First-principles data

Within HSE06+D3, a two-dimensional crystal of ScPS4 in P-1 (1L) is found to have a calculated electronic band gap of 3.06 eV.
Within HSE06 hybrid DFT, V4Ni2P3 in Amm2 is found to have a near-Fermi-level density of states (DOS, window half-width ≈ 0.2 eV) of 0.447 states/eV per atom.
A (100)-oriented surface of BaZn2Si2 in I4/mmm (t_film = 6.7 Å) was studied in r²SCAN+SOC, where its workfunction equals 3.49 eV.
A two-dimensional crystal of SnTeS4 in Pmn2_1 (3 layers thick) was studied in TPSS, where its conduction band minimum below the vacuum level equals 5.08 eV.
Within HISS, a (100) film of PtZn3 (about 8 Å thick) (remark: doubtful) is found to have a workfunction of 4.49 eV.
HgSnBi2 in R-3m was studied in DFT (PBEsol), where its C13 equals 50.27 GPa, its C33 equals 61.71 GPa, its C44 equals 37.51 GPa, its Voigt-Reuss-Hill Poisson ratio ν_VRH equals 0.367, its polycrystalline longitudinal elastic wave velocity v_l equals 2.703 km s⁻¹ and its transverse wave speed c_T in a polycrystalline solid equals 1.240 km s⁻¹.
Within DFT-LDA, a (101)-oriented surface of gamma-CuTi-type TiAg (t_film = 8.1 Å) is found to have a surface energy γ of 2.21 J/m².
CoGeO3 in C2/c was studied in r2SCAN meta-GGA (remark: doubtful: the cell isn't fully relaxed), where its largest local spin magnetic moment μ_spin equals 2.654 μB. Experimentally, it has an ordered moment of 4.39 μB (single crystal, for Co, 3 K, single-crystal neutron diffraction).